trigonal ordered Cd0.75Zn0.25Se0.25Te0.75 (P3m1, no. 156) by DFT (LDA) -> volume per atom 29.7 Å³/atom
cubic MgNi2 (Fd-3m, no. 227) by EAM (force field) -> volume per atom 14.7 Å³/atom [experiment: MgNi2 (P63/mmc): volume 13.29 Å³/atom (diffraction)]
triclinic BiSbSn2Te5 (P1, no. 1) by PET-MAD-S 1.6 (machine-learned potential) -> volume per atom 34.7 Å³/atom
tetragonal ordered Mg0.4Hg0.6Te (I-4m2, no. 119) by SevenNet-0 (machine-learned potential) -> volume per atom 36.0 Å³/atom
orthorhombic GaSbSc2 (Cmcm, no. 63), -2.4% uniaxial strain along [001] by DFT-HSE06 -> volume per atom 22.5 Å³/atom
CrRu (Pm-3m) by rSCAN -> volume per atom 13.4 Å³/atom
orthorhombic Ge3RhRu2Sc3 (Amm2, no. 38) by DFT-PBEsol -> volume per atom 15.9 Å³/atom
Ni2In-type FeGeMn (P63/mmc, no. 194), +3% uniaxial strain along [1-100] by MACE-MPA-0 (machine-learned potential) -> volume per atom 12.6 Å³/atom
rhombohedral CrHf4N5 (R-3m, no. 166) by PET-OMat-S (machine-learned potential) -> volume per atom 11.0 Å³/atom
rhombohedral Cu7W6 (R-3m, no. 166) by EAM (force field) -> volume per atom 13.8 Å³/atom
Mg4LaGe3 (P4/mmm) by PET-OMat-S (machine-learned potential) -> volume per atom 22.4 Å³/atom
hexagonal CuNiPdSi3Y3 (P-6, no. 174), -1.2% biaxial strain in the (0001) plane by DFT-PBEsol -> volume per atom 17.0 Å³/atom
rhombohedral Pb7STe6 (R-3m, no. 166) by PET-OMAD-S (machine-learned potential) -> volume per atom 32.2 Å³/atom
cubic CoFeTiV (F-43m, no. 216), -0.8% biaxial strain in the (001) plane by DFT-r2SCAN -> volume per atom 12.5 Å³/atom
In5BAs6 (Pm), +1% biaxial strain in the (001) plane by PET-OMAD-S (machine-learned potential) -> volume per atom 25.8 Å³/atom
GeSn3TeSe3 (Immm) by DFT-r2SCAN -> volume per atom 27.8 Å³/atom
tetragonal Ag5Li3 (P4/mmm, no. 123), +1% biaxial strain in the (110) plane by r2SCAN+D3(BJ) -> volume per atom 17.1 Å³/atom
rhombohedral Ta2W3 (R-3m, no. 166), -4.5% uniaxial strain along [0001] by r2SCAN-L -> volume per atom 16.5 Å³/atom
orthorhombic AlBIr2 (Cmcm, no. 63) by DFT-r2SCAN -> volume per atom 12.2 Å³/atom
TiIr (P4/mmm), -0.8% uniaxial strain along [001] by HSE12s+SOC -> volume per atom 14.6 Å³/atom [experiment: unstrained TiIr (P4/mmm): volume 14.74 Å³/atom (diffraction)]
Mn2CoIn (F-43m), +1.2% biaxial strain in the (001) plane by DFT-PBEsol (remark: doubtful) -> volume per atom 13.4 Å³/atom
ZrTeFI (R3m), R3m order with 55% unlike pairs by r2SCAN+D3(BJ) -> volume per atom 25.2 Å³/atom
beta-lead dioxide, +0.5% biaxial strain in the (110) plane by DFT-r2SCAN -> volume per atom 14.3 Å³/atom [experiment: unstrained PbO2 (P42/mnm): volume 13.88 Å³/atom (diffraction)]
tetragonal GaIn2N7Sc4 (I4mm, no. 107), +0.8% uniaxial strain along [001] by DFT-r2SCAN -> volume per atom 11.6 Å³/atom
tetragonal FeIn5Rh4 (P4/mmm, no. 123) by DFT-r2SCAN -> volume per atom 16.5 Å³/atom
SnGeSe2 (Pmn21), -0.5% uniaxial strain along [100] by rev-vdW-DF2 -> volume per atom 25.4 Å³/atom
bromoform (CHBr3) (P63), at 1.5 GPa by r2SCAN+D3(BJ) -> volume per atom 21.3 Å³/atom
monoclinic N2PbSiZr4 (P2/m, no. 10) by DFT-HSE06 -> volume per atom 16.7 Å³/atom
Au5Zn (P-62m), -1.5% uniaxial strain along [0001] by DFT-PBEsol -> volume per atom 16.7 Å³/atom
Hg5SSeTe3 (R3m) by DFT-r2SCAN -> volume per atom 32.5 Å³/atom
trigonal Cd3Hg2Te6Zn (P3m1, no. 156), +0.8% biaxial strain in the (0001) plane by Stillinger-Weber (force field) -> volume per atom 33.1 Å³/atom
CdZn3O4 (P-4m2) by rSCAN -> volume per atom 12.8 Å³/atom